Calculated properties

With r²SCAN+SOC, we obtain for the point defect Va_Pd^0 (next to 3 Au, 4 Pd and 5 Pt) in Pt3Pd4Au (No. 12) (32-atom cell, from the pure elements) (remark: doubtful: it includes the strain energy of another functional's geometry) a formation energy of 1.07 eV.

With PET-OMAD-S+D3(BJ) (machine-learned potential), we obtain for Mg2SeBr2 (No. 12) a shear modulus (Hill average) of 19.63 GPa, a Young's modulus (Hill average) of 49.36 GPa and a Poisson's ratio (Hill average) of 0.257.

With HSEsol, we obtain for the ordered Hg0.4Zn0.6Te(11-20) surface (No. 160) (8.8 Å film) a calculated smallest direct gap of 1.872 eV.

Calculations on the CoNiAs(110) surface (No. 216) (9.5 Å film) with r²SCAN+rVV10 yield a work function of 4.81 eV.

With HSE06+D3(BJ), we obtain for Bi2TeO5 (Aem2) a formation energy of -1.17 eV/atom.

Calculations on the point defect Va_Br^0 in SmBi2O4Br (No. 123) (32-atom cell) with r2SCAN yield a density of states within about 0.4 eV of the Fermi level of 0.382 states/eV per atom, a spin polarisation near the Fermi level of 93.70 %, a net spin moment of the cell of 20.77 μB and a largest spin moment on one atom of 5.117 μB.

With PBEsol, we obtain for the point defect Te_Se^0 in ordered KLiSe0.5Te0.5 (No. 99) (48-atom cell, from the pure elements) a formation energy of 0.40 eV.

Calculations on the (100) surface of HfNb5C4 (C2/m) (6.6 Å film) with r2SCAN yield a mean distance to the nearest neighbour of 2.150 Å, a distance between the film's outermost nuclei of 4.719 Å and a shortest distance between two atoms of 2.111 Å.

With PBEsol, we obtain for the point defect Pb_Ga in Co3GaAl2 (No. 123) (1 in 4) a density of states within about 0.4 eV of the Fermi level of 0.584 states/eV per atom, a spin polarisation near the Fermi level of 11.36 %, a net spin moment of the cell of 1.823 μB and a largest spin moment on one atom of 0.250 μB.

With r2SCAN, we obtain for the point defect In_Ge (next to 2 S and 4 Se) in a sheet of ordered Sn0.5Ge0.5S0.75Se1.25 (1 in 4) (remark: doubtful) a work function of 6.44 eV.

Calculations on the ScPb2BiO6(010) surface (No. 14) (8.8 Å film) with HISS+SOC yield a calculated smallest direct gap of 3.011 eV.

With r2SCAN, we obtain for the MgNi2Al(110) surface (No. 123) (4.1 Å film) a surface energy of 1.60 J/m2.

Calculations on the (010) surface of Y3RhPd2In2Sn (Amm2) (19.7 Å film) with HSE06 (remark: doubtful) yield a density of states within about 0.2 eV of the Fermi level of 0.509 states/eV per atom.

With rVV10, we obtain for the point defect Va_Br^0 in TaCl3Br (No. 71) (30-atom cell) a net spin moment of the cell of 1 μB and a largest spin moment on one atom of 0.186 μB.

Calculations on the SrAg2GaS4(100) surface (No. 121) (10.1 Å film) with r²SCAN+D3(BJ) (remark: doubtful: it includes the strain energy of another functional's geometry) yield a surface energy of 0.64 J/m2.

With HSE06, we obtain for the TaWCr2(110) surface (No. 225) (6.4 Å film) (remark: doubtful: it includes the strain energy of another functional's geometry) a surface energy of 3.63 J/m2.

Calculations on the ZnO2(110) surface (No. 205) (5.2 Å film) with PBEsol yield a calculated band gap of 1.07 eV. When ZnO2 (Pa-3) is measured, the band gap is 4.6 eV (nanostructure, optical absorption).

Calculations on the point defect La_In^0 in CaLa2In (No. 123) (32-atom cell) with r2SCAN yield a density of states within about 0.4 eV of the Fermi level of 1.089 states/eV per atom.

Calculations on the point defect In_i^0 in Li2AgInCl6 (No. 146) (30-atom cell) with r2SCAN yield a largest shift of a host atom of 1.142 Å.

With PBEsol, we obtain for Cd substituting for Si in Zr2Si (I4/mcm) (25% Cd) a density of states within about 0.4 eV of the Fermi level of 0.772 states/eV per atom.

With HSE12s, we obtain for Mn substituting for Cu in Co2CuAl3 (P4/mmm) (1 in 4) a density of states within about 0.4 eV of the Fermi level of 0.183 states/eV per atom.

Calculations on the Ti2Cr2C3(001) surface (No. 12) (4.8 Å film) with mBEEF (remark: doubtful: it includes the strain energy of another functional's geometry) yield a surface energy of 2.17 J/m2.

Calculations on a 2D sheet of ordered Zr0.25Ti0.75Te2 (No. 166) (3 layers) with HSE06+D3(BJ) yield a calculated band gap of 0.00 eV.

Calculations on the point defect Ti_In in ordered CuIn0.5Al0.5SSe (No. 1) (1 in 4) with r2SCAN yield a net spin moment of the cell of 1 μB and a largest spin moment on one atom of 0.907 μB.